Calculated properties

At the HSE06 level, NaAg2PO4 (space group I-42m) shows a computed energy gap of 1.9 eV.

According to r²SCAN, La2MgAg2 (space group Immm) has a mean atomic volume of 27 Å^3/atom.

According to r²SCAN, BFO3Yb2 (space group Amm2, #38) has a formation energy of -3.1 eV atom⁻¹.

According to r²SCAN, BCN (space group P3m1, #156) has a crystallographic density Dx of 3.49 g/cc, a ΔE vs. competing phases of 216 meV/atom and a cohesive energy of 6.90 eV atom⁻¹. In experiments on BCN (hexagonal), the density is 2.221 g/cm³ (powder, X-ray density, sample 3 of 3, X-ray diffraction).

According to r²SCAN, Ta4BeB7 (space group Cmm2) has a mean atomic volume of 9 Å^3/atom.

At the r²SCAN+rVV10 level, KLiMgAs2 (potassium lithium magnesium arsenide) (space group I-4m2, #119) shows a formation energy of -0.7 eV atom⁻¹.

At the optB86b-vdW level, H3O3Tm (space group Cc, #9) (remark: 4f levels left out) shows a computed energy gap of 5.0 eV.

According to r²SCAN, CoMnO3 (cobalt manganese oxide) (space group C2/m, #12) has a net magnetic moment μ of 0.0 μB/atom. In experiments on CoMnO3 (ilmenite, R-3), the saturation moment per atom is 0.14 μB (approximate, per formula unit).

According to r²SCAN, ClFe3O6Sr2 (space group P-42_1m, #113) has a mean atomic volume of 19 Å^3/atom.

According to r²SCAN, NaBiTi2O6 (sodium bismuth titanium oxide) (space group R-3, #148) has a crystallographic density Dx of 5.12 g/cc, a ΔE vs. competing phases of 39 meV/atom and a cohesive energy of 5.59 eV atom⁻¹. Experimentally, Na0.5Bi0.5TiO3 (alloy, rhombohedral perovskite, R3c) has a density of 6.01 g/cm³ (ceramic, X-ray density, powder XRD Rietveld).

At the r²SCAN level, NbBe5 intermetallic (space group P6/mmm, #191) (NSP calculation) shows a formation energy of -0.2 eV atom⁻¹.

According to r²SCAN, BeCO3 (space group P4122) has a net magnetic moment μ of 0.0 μB/atom.

According to r²SCAN linear response, Monte Carlo, CsFe2F7 (space group Pmc21) (transition: Néel) has a linear-response Néel temperature TN of 339 K.

According to PBEsol, Ir6PtB3 (space group P-6m2) has a computed energy gap of 0.0 eV.

According to DD-r²SCANH with spin-orbit coupling, P2Pd3S8 (space group P-3m1, #164) has a difference between the lowest direct and fundamental band gaps (E_dir − Eg) in DD-r2SCANH of 0.22 eV.

According to r²SCAN, FrCuF3 (space group C2/c) has a crystallographic density Dx of 6.36 g/cc and a ΔE vs. competing phases of -5 meV/atom.

At the r²SCAN level, LuPb2 intermetallic (space group Cmcm, #63) shows a mean atomic volume of 27 Å^3/atom. As measured, LuPb2 (I4/mmm) has a volume of 30.03 Å³/atom (diffraction).

At the r²SCAN level, CuVO2 (copper vanadium oxide) (space group P6_3/mmc, #194) shows a formation energy of -1.9 eV atom⁻¹.

At the r²SCAN level, BaRh2Si2 (barium rhodium silicide) (space group I4/mmm, #139) shows a crystallographic density Dx of 6.43 g/cc, a ΔE vs. competing phases of 20 meV/atom, a cohesive energy of 5.39 eV atom⁻¹ and a total density of states (TDOS) at EF of 0.23 per eV per atom.

At the r²SCAN level, Hf2W2Os3 (space group I4/mmm) shows a computed energy gap of 0.0 eV.

At the r²SCAN+rVV10 level, SrZn2Sb2 (space group P-3m1) shows a net magnetic moment μ of 0.0 μB/atom.

At the r²SCAN+rVV10 level, CrNbI6 (chromium niobium iodide) (space group P-31m, #162) shows a formation energy of -0.6 eV atom⁻¹.

According to PBE, BaGaCl5 (barium gallium chloride) (space group P4/nbm, #125) has a crystallographic density Dx of 2.79 g/cc, a ΔE vs. competing phases of 68 meV/atom and a cohesive energy of 3.42 eV atom⁻¹.

According to r²SCAN, K2Li2PdH4 (space group I4/mmm) has a crystallographic density Dx of 2.56 g/cc, a ΔE vs. competing phases of 41 meV/atom and a cohesive energy of 2.38 eV atom⁻¹.